Simulation summary

rhombohedral antimony tritelluride (space group R-3m) by MACE-MPA-0+D3(BJ) (machine-learned potential) -> V/N 31.5 Å³/atom; vs lab value: volume 31.24 Å³/atom (diffraction)